DFT results

At the HISS level, Co₄ZnIn₃ (P4/mmm) shows an average volume per atom of 13.6 Å3/atom. At the r2SCAN+rVV10 level, TaW₃Se₈ (P6̄m2) shows an average volume per atom of 21.1 Å3/atom. According to DFT (r2SCAN), Ti₄RuCo₄Ni (P4/mmm) (ε_biax = -0.75% in the (001) plane) has an average volume per atom of 12.5 Å3/atom. At the BEEF-vdW level, LaPd (Pnma) shows an average volume per atom of 26.4 Å3/atom. At the DFT (r2SCAN) level, La₂Zr₂S₇ (Fd3̄m) shows an average volume per atom of 24.9 Å3/atom. At the AM05 level, Rb3KMg2Pb2 (Pm) shows an average volume per atom of 42.6 Å3/atom. According to DFT-PBEsol, MgPb₄SSe₄ (I4/m) (ε_biax = +1% in the (001) plane) has an average volume per atom of 26.8 Å3/atom. According to DFT-PBEsol, Cs₃Tl₂GaO₆ (C2/m) has an average volume per atom of 16.7 Å3/atom. At the SevenNet-0 (machine-learned potential) level, AlPO4 (P6422) (+1% biaxial strain in the (0001) plane) shows an average volume per atom of 14.7 Å3/atom. In the lab, unstrained AlPO4 (P3121) shows a volume of 12.86 Å³/atom (diffraction). According to DFT-PBEsol, K₂CdTiO₄ (I4̄) has an average volume per atom of 17.3 Å3/atom. At the DFT-PBEsol level, Ga₂AlTe₄ (Aem2) shows an average volume per atom of 30.8 Å3/atom. At the hybrid DFT (HSE06) level, PbHgSSe (P3m1) shows an average volume per atom of 32.4 Å3/atom. According to SevenNet-l3i5 (machine-learned potential), SrPbNb4O12 (P2/m) has an average volume per atom of 14.1 Å3/atom. According to rev-vdW-DF2, HgGaCl₄ (P1̄) has an average volume per atom of 27.0 Å3/atom. At the MACE-MPA-0 (machine-learned potential) level, Au₆Sn₅ (C2/m) shows an average volume per atom of 22.9 Å3/atom. At the BEEF-vdW level, Cr3WTi2C6 (C2/m) (-4.5% uniaxial strain along [010]) (remark: doubtful) shows an average volume per atom of 9.3 Å3/atom. At the PET-OMat-S+D3(BJ) (machine-learned potential) level, Sn₂S₃Se (C2/m) shows an average volume per atom of 23.5 Å3/atom. At the r2SCAN+D3(BJ) level, CO₂ (P4₂/mnm) (under 4 GPa) shows an average volume per atom of 11.3 Å3/atom. When CO2 (Pa-3) at ambient pressure is measured, the volume is 14.82 Å³/atom (150 K, diffraction). At the DFT (r2SCAN) level, TiIrO4 (Pmmm) shows an average volume per atom of 10.6 Å3/atom. At the HSEsol level, hexagonal PdTe shows an average volume per atom of 20.7 Å3/atom. Experimentally, PdTe (P63/mmc) has a volume of 21.17 Å³/atom (diffraction). According to DFT (r2SCAN), ZrTa₅Si₄ (P4/m) has an average volume per atom of 16.1 Å3/atom. At the PET-OMat-S (machine-learned potential) level, WFeNi6 (P4/mmm) (at 7.5 GPa) shows an average volume per atom of 11.1 Å3/atom. According to DFT (r2SCAN), Al₄SiO₈ (C2/m) has an average volume per atom of 9.5 Å3/atom. At the DFT (r2SCAN) level, Ti₃Si₂GeN₈ (Cm) (under 10 GPa) shows an average volume per atom of 9.6 Å3/atom. At the SevenNet-l3i5 (machine-learned potential) level, RbKNaP (P6₃mc) shows an average volume per atom of 33.1 Å3/atom. At the HSE06+D3(BJ) level, Pt₃SSe₅ (P31m) (remark: doubtful: it relaxed to a cell whose proportions differ from the given one's by over 8%) shows an average volume per atom of 18.7 Å3/atom. According to DFT (r2SCAN), Ge₅S₂SeTe₂ (I4mm) has an average volume per atom of 24.0 Å3/atom. According to MS-PBEl, Ba₂SrInO (P4/mmm) has an average volume per atom of 32.4 Å3/atom. According to PET-OMAD-S (machine-learned potential), Hf₃Zr₂N₄ (C2/m) (under 5 GPa) has an average volume per atom of 12.5 Å3/atom. At the SevenNet-0 (machine-learned potential) level, Ca₆In₂O (Fm3̄m) (ε_biax = +2% in the (110) plane) shows an average volume per atom of 29.2 Å3/atom. At the DFT-PBEsol level, Zr₅CdPb₃ (P6₃/mcm) (ε_biax = -1% in the (0001) plane) shows an average volume per atom of 21.6 Å3/atom. At the PET-MAD-S 1.6 (machine-learned potential) level, Rb₃RhH₆ (Fm3̄m) (under 6 GPa) shows an average volume per atom of 13.9 Å3/atom.